DFT results

DFT (PBEsol) run on Pb3Ti2SnO9 in Pm, -2% biaxial strain parallel to (001) finished: calculated Eg^dir = 2.234 eV
MACE-MPA-0 (machine-learned potential) run on CuNbO3 in R-3c finished: elastic constant C44 = 66.50 GPa, highest Gamma-point phonon wavenumber of the calculated cell = 733.8 1/cm, VRH Poisson's ratio = 0.362, longitudinal sound velocity vl (polycrystalline) = 6.798 km/s, polycrystalline transverse sound velocity = 3.160 km/s, Debye temperature from elastic constants = 468.3 K
DFT (PBEsol) run on Ba3ZrTi2O9 in Pmm2, ε_[001] = -2%, uniaxial (remark: doubtful) finished: hole effective mass (harmonic mean over directions) = 1.252 mₑ
DFT (PBE) run on LaGd3O6 in Pm (remark: without LO-TO splitting) finished: highest phonon wavenumber at q = 0 (without LO–TO splitting) = 536 1/cm
PBE+D3(BJ) run on Sb2S3 in C2/m finished: volume = 24 Å³/atom; vs measured: Sb2S3 (Pnma): volume = 24.22 Å³/atom (128 K, diffraction)
r2SCAN meta-GGA run on IrRh in Pmm2 finished: near-Fermi-level density of states (DOS, window half-width ≈ 0.4 eV) = 1.075 states/eV per atom
PET-OMat-S (machine-learned potential) run on hcp Ta in P63/mmc finished: volume = 19 Å³/atom; vs measured: Ta (P-421m): volume = 18.34 Å³/atom (diffraction)
rVV10 run on alpha-diarsenic tritelluride (remark: without LO-TO splitting) finished: highest phonon wavenumber at q = 0 (without LO–TO splitting) = 181 1/cm; vs measured: highest zone-centre phonon = 200 cm⁻¹ (alpha, monoclinic, powder, 300 K, Raman spectroscopy)
DFT (PBEsol) run on Nb2O5 in Cmmm finished: crystallographic density Dx = 4.590 g/cm3, avg. NN distance rNN = 1.930 Å, unit-cell parameter a = 3.828 Å, b-axis length = 13.03 Å, unit cell dimension c = 3.854 Å, average distance from the Nb site to its 6 nearest neighbors = 1.988 Å; vs measured: Nb2O5 (phase not stated): density = 4.7 g/cm³
PBE+D3(BJ) run on SnPt2Se6 in P-3m1 finished: ΔEf = -0.4 eV atom⁻¹
DFT (PBEsol) run on Sn3SiO8 in Cmmm finished: calculated band gap Eg = 0.9 eV
PBE+D3(BJ) run on Sn3S4Se2 in P-3m1 finished: unit-cell parameter a = 3.725 Å, unit cell dimension c = 17.61 Å, crystallographic density Dx = 5.042 g/cm3, avg. NN distance rNN = 2.622 Å
DFT (PBEsol) run on V2WTi in Fm-3m finished: lowest zone-center optical phonon frequency (negative if imaginary) = 187.9 1/cm
PBE+D3(BJ) run on HfPt3S8 in C2/m finished: hole effective mass (harmonic mean over directions) = 0.961 mₑ, Hill-averaged shear modulus GH = 25.31 GPa, isotropic Young's modulus in the Voigt–Reuss–Hill (VRH) scheme = 63.46 GPa, VRH Poisson's ratio = 0.254
PBE+D3 run on Al3AsSb2 in I-4m2 (remark: without LO-TO splitting) finished: highest phonon wavenumber at q = 0 (without LO–TO splitting) = 352 1/cm
r2SCAN meta-GGA run on SrBaRu2O6 in Fm-3m (remark: doubtful) finished: largest local spin magnetic moment μ_spin = 1.750 μ_B